| crystal | symmetry | case | method | result | observed |
|---|---|---|---|---|---|
| orthorhombic cesium thallium iodide CsTl$_{4}$I$_{5}$ | Immm | (0 1 0) slab, film thickness 10.6 Å | r²SCAN | computed smallest direct gap 3.081 eV | - |
| beta-TaNO | P2$_{1}$/c | (1 0 0) slab, film thickness 4.9 Å | HSE06 | computed smallest direct gap 2.295 eV | bulk TaNO (P21/c): smallest direct gap = 2.67 eV (powder, optical) |
| SnZnO2 | Pm | (010) surface, 11.9 Å film | HSE03 | computed smallest direct gap 1.920 eV | - |
| tetragonal potassium sodium scandium fluoride K$_{2}$NaScF$_{6}$ | I4/m | (1 0 0) slab, film thickness 11.9 Å | HSE12s | computed smallest direct gap 7.281 eV | - |
| rhombohedral francium potassium chloride FrKCl$_{2}$ | R$\bar{3}$m | (11$\bar{2}$0) slab, film thickness 11.7 Å | r²SCAN+D3(BJ) | computed smallest direct gap 4.710 eV | - |
| orthorhombic B1 Ga2 N2 P1 | Imm2 | (1 0 0) slab, film thickness 8.0 Å | HSE06 | computed smallest direct gap 2.515 eV | - |
| baryte (barium sulfate) | - | (0 0 1) slab, film thickness 3.6 Å | HSE06 | computed smallest direct gap 5.905 eV | - |
| tetragonal In2 P1 Sb1 | I$\bar{4}$2d | (1 1 0) slab, film thickness 4.4 Å | HISS | computed smallest direct gap 2.486 eV | - |
| Ba4SbTe2Cl | I4/mmm | (100) surface, 6.9 Å film | HSE06 | computed smallest direct gap 1.534 eV | - |
| monoclinic Ba2 H1 P1 Pd1 | P2$_{1}$/m | (0 1 0) slab, film thickness 8.8 Å | HSE06 | computed smallest direct gap 1.618 eV | - |
| FrNaH2 | P4/nmm | - | MS-PBEl | computed smallest direct gap 3.354 eV | - |
| BNbO4 | F-43m | (110) surface, 8.1 Å film | HISS+SOC | computed smallest direct gap 2.345 eV | - |
| hexagonal barium zinc silicide BaZnSi | P6$_{3}$/mmc | (11$\bar{2}$0) slab, film thickness 4.3 Å | HSE06 | computed smallest direct gap 0.952 eV | - |
| AgP2BiSe6 | R-3 | sheet, 1 layer | r²SCAN+D3(BJ) | computed smallest direct gap 1.879 eV | AgP2BiSe6 (R-3): smallest direct gap = 1.67 eV (at 20 K, by thermoreflectance, on a thin flake) |
| SrTe2 | I4/mcm | (100) surface, 6.9 Å film | N12-SX | computed smallest direct gap 2.081 eV | - |
| MgCdZnS3 | P63mc | - | HSE03 | computed smallest direct gap 2.616 eV | - |
| BC8 silicon | - | (1 1 0) slab, H-passivated thin film, t = 4.7 Å | LDA | computed smallest direct gap 2.033 eV | bulk Si (BC8, Ia-3): band gap = 0.03 eV (direct) |
| monoclinic Cd2 Hg1 Se2 Te1 | Cm | - | r²SCAN | computed smallest direct gap 0.359 eV | - |
| Li3LaAs2 | P-3m1 | - | vdW-DF2 | computed smallest direct gap 1.020 eV | - |
| Lu2S2Te | Immm | (010) surface, 10.4 Å film | HISS | computed smallest direct gap 3.188 eV | - |
| monoclinic As1 In5 Sb4 | Cm | (0 1 0) slab, film thickness 9.1 Å | HSE06 | computed smallest direct gap 1.369 eV | - |
| rhombohedral At1 Ba1 Bi1 Sr1 | R3m | (11$\bar{2}$0) slab, film thickness 10.0 Å | sX-LDA | computed smallest direct gap 0.835 eV | - |
| hexagonal germanium diiodide | P6$_{3}$mc | 2D form, 1L nanosheet | LDA | computed smallest direct gap 2.428 eV | bulk GeI2 (P-3m1): band gap = 2.59 eV (optical measurement) |
| orthorhombic francium silver sulfide FrAgS | Cmcm | (0 1 0) slab, film thickness 13.7 Å | HSE06 | computed smallest direct gap 2.212 eV | - |
| CsSbF4 | C2 | - | HSE03 | computed smallest direct gap 5.459 eV | - |
| CdSnSb2 | - | (110) film, about 14 Å thick, with As for the outermost Sb | HSEsol | computed smallest direct gap 0.948 eV | - |
| tetragonal magnesium mercury zinc selenide MgHg$_{2}$Zn$_{2}$Se$_{5}$ | I$\bar{4}$m2 | (1 0 0) slab, film thickness 8.3 Å | PBEsol+D3(BJ) | computed smallest direct gap 1.138 eV | - |
| trigonal rubidium lithium iridium hydride Rb$_{2}$LiIrH$_{6}$ | P$\bar{3}$m1 | (11$\bar{2}$0) slab, film thickness 8.9 Å | LDA | computed smallest direct gap 2.221 eV | - |
| rhombohedral Pb3 S1 Sn2 Te4 | R3m | (11$\bar{2}$0) slab, film thickness 6.7 Å | HSE06 | computed smallest direct gap 0.838 eV | - |
| orthorhombic Li-Ca-Bi compound LiCaBi | Pnma | - | PBEsol | computed smallest direct gap 0.440 eV | - |
| 4H-cadmium(II) bromide | - | - | HSE12s | computed smallest direct gap 4.234 eV; hole mass (harmonic mean over directions) 1.059 m_e | CdBr2 (R-3m): band gap = 4.47 eV |
| triclinic calcium carbonate | P$\bar{1}$ | (0 0 1) slab, film thickness 12.5 Å | LDA | computed smallest direct gap 4.514 eV | - |